{"compound": "Hf(BH4)4", "space_group": "P-43m", "method": "r²SCAN+rVV10", "remark": "has imaginary modes; without LO-TO splitting", "ω_max(Γ) [1/cm]": 2690}
{"compound": "BaCoF6Mg", "space_group": "C2/c", "method": "r²SCAN+U", "remark": "without LO-TO splitting", "ω_max(Γ) [1/cm]": 524}
{"compound": "maricite-type AgMgO4V", "method": "r2SCAN meta-GGA", "remark": "without LO-TO splitting", "ω_max(Γ) [1/cm]": 909}
{"compound": "AgFe2GaTe4", "space_group": "I-42m", "method": "r²SCAN+rVV10", "remark": "without LO-TO splitting", "ω_max(Γ) [1/cm]": 213}
{"compound": "β-Cl3NY2", "space_group": "C2/m", "method": "r2SCAN meta-GGA", "remark": "without LO-TO splitting", "ω_max(Γ) [1/cm]": 608}
{"compound": "MgSe2Zn", "space_group": "Pna21", "method": "r²SCAN+rVV10", "remark": "without LO-TO splitting", "ω_max(Γ) [1/cm]": 302}
{"compound": "CuAlSiSe4", "space_group": "I-4", "method": "r2SCAN meta-GGA", "remark": "without LO-TO splitting", "ω_max(Γ) [1/cm]": 417}
{"compound": "LaO4Ta", "space_group": "P2/c", "method": "r2SCAN meta-GGA", "remark": "without LO-TO splitting", "ω_max(Γ) [1/cm]": 793, "measured": "LaO4Ta (P21/c): highest zone-centre phonon 832 cm⁻¹ (polycrystal, 97.5% dense, infrared reflectivity fit)"}